Within LDA, RaCrS2 (P4/nmm) is found to have an elastic constant C13 of 18.16 GPa, an elastic constant C33 of 119.4 GPa, an elastic constant C44 of 18.00 GPa, a largest spin moment on one atom of 3.126 μB, a magnetocrystalline anisotropy (positive for an easy axis) of 0.166 meV/atom and a magnetocrystalline anisotropy per volume (positive for an easy axis) of 1.148 MJ/m³.
Sr2Sc2O5 (P4/mmm) (-2% uniaxial strain along [100]) was studied in PBEsol, where its energy relative to the unstrained cell equals 0.188 meV/atom and its uniaxial stress, positive in tension equals -0.239 GPa.
NiCo2CuAl4 (R-3m) was studied in BLYP (remark: doubtful: it includes the strain energy of another functional's geometry), where its formation energy equals -0.5 eV/atom.
C14H6Mn2O6 (P-1) (at 3 GPa) was studied in LDA+U (remark: doubtful), where its hole mass (harmonic mean over directions) equals 7.407 m_e.
Hf3ZrFe4 (P4/mmm) was studied in r²SCAN-L, where its density of states within about 0.4 eV of the Fermi level equals 0.533 states/eV per atom.
Ru3CoNiAl5 (P4mm) (at 4 GPa) was studied in HSE06, where its computed band gap equals 0.0 eV.
Hf8Ni4As3P (Cm) was studied in r2SCAN, where its lattice constant a equals 10.46 Å, its lattice constant b equals 7.262 Å, its lattice constant c equals 7.592 Å, its density equals 11.85 g/cm³, its mean distance to the nearest neighbour equals 2.507 Å and its β of the conventional cell equals 111.2 °.
Pt7Al (Fm-3m) was studied in PBEsol, where its lowest optical phonon at the zone centre (negative if imaginary) equals 50.27 cm⁻¹.
In3CdBi (P21/m) was studied in PBEsol, where its mean distance from the Cd site to its 12 nearest neighbours equals 3.256 Å.
Within vdW-DF3-opt1, C5H5BrNO4Re (P-1) (at 3 GPa) is found to have a volume of 11 Å³/atom. In the lab, C5H5BrNO4Re (P-1) at ambient pressure shows a volume of 12.58 Å³/atom (293 K, diffraction).
Within r²SCAN+D3(BJ), titanium dichloride (Fmm2) (remark: doubtful) is found to have an electron effective mass of 1.15 m_e.
Pt2CuZn (Cmmm) was studied in PET-OMAD-S (machine-learned potential), where its volume equals 14 Å³/atom.
Ga2Al4P5As (Cm) (+1% biaxial strain in the (001) plane) was studied in PBEsol, where its hole mass (harmonic mean over directions) equals 0.286 m_e, its energy relative to the unstrained cell equals 1.886 meV/atom and its mean in-plane stress, positive in tension equals 1.475 GPa.
Within revTPSS, PtNO2F6 (Cmmm) (at 8 GPa) is found to have a density of states within about 0.2 eV of the Fermi level of 0.556 states/eV per atom, a spin polarisation near the Fermi level of -74.11 % and a largest spin moment on one atom of 0.449 μB.
Cd3Zn2Se2Te3 (R3m) was studied in WC (remark: doubtful: it includes the strain energy of another functional's geometry), where its formation energy equals -0.3 eV/atom.
Mn2Au4Ni3 (C2/m) was studied in r2SCAN, where its formation energy equals -0.1 eV/atom.
Within PET-MAD-S 1.6 (machine-learned potential), Pb4SrTe5 (R-3m) is found to have a formation energy of -0.8 eV/atom.
Ca2ScTaO6 (Fm-3m) was studied in HSE06, where its formation energy equals -3.2 eV/atom.
Within HSE06, Ta (Pm-3n) is found to have a computed band gap of 0.0 eV. In the lab, Ta (Im-3m) shows a band gap of 0 eV (a metal, no gap).
KHgN3O6 (R3) was studied in vdW-DF-cx, where its bulk modulus equals 31 GPa.
Cd4HgSe5 (I-4) was studied in r2SCAN, where its electron effective mass equals 0.07 m_e.
Within HSE06, Zr2AgAuZn4 (Amm2) is found to have a volume of 17 Å³/atom.
Within mBEEF, Hf4AgIn3 (I4/mmm) (+2% biaxial strain in the (100) plane) is found to have a density of states within about 0.2 eV of the Fermi level of 0.738 states/eV per atom.
Al4AsSb3 (I-42m) was studied in CAM-B3LYP, where its computed smallest direct gap equals 4.183 eV.
Pb3Cd3S2Se4 (P-3m1) was studied in HSE06, where its computed band gap equals 0.8 eV.
Within r²SCAN+D4, AuSe2Br6 (P-1) (at 4 GPa) is found to have a density of states within about 0.2 eV of the Fermi level of 0.302 states/eV per atom.
Within GW (G₀W₀@HSE06), nitrogen (P63/mmc) is found to have a computed smallest direct gap of 14.13 eV. Measurements on N2 (Pa-3) find an optical gap of 8.5 eV (film, 6 K, VUV absorption).
Within PET-OMAD-S (machine-learned potential), Y6ScGaN8 (P2/m) (remark: without LO-TO splitting) is found to have a highest zone-center phonon of 592 cm-1.
Within rev-vdW-DF2, PdTa2Se6 (C2/m) (on the lattice of PdV2Se6) is found to have a density of states within about 0.2 eV of the Fermi level of 0.471 states/eV per atom.
Hg4MnSe4Te (I-4) was studied in PBEsol, where its lowest optical phonon at the zone centre (negative if imaginary) equals 22.80 cm⁻¹.
Within PET-OMat-S (machine-learned potential), RhPdAs (P4/nmm) (+1.6% uniaxial strain along [100]) is found to have a volume of 16 Å³/atom.
Within PBEsol, K2ZnSnSe4 (I-42m) (on the lattice of Tl2ZnSnSe4) is found to have a mean distance to the nearest neighbour of 2.702 Å and a mean distance from the K site to its 10 nearest neighbours of 3.364 Å.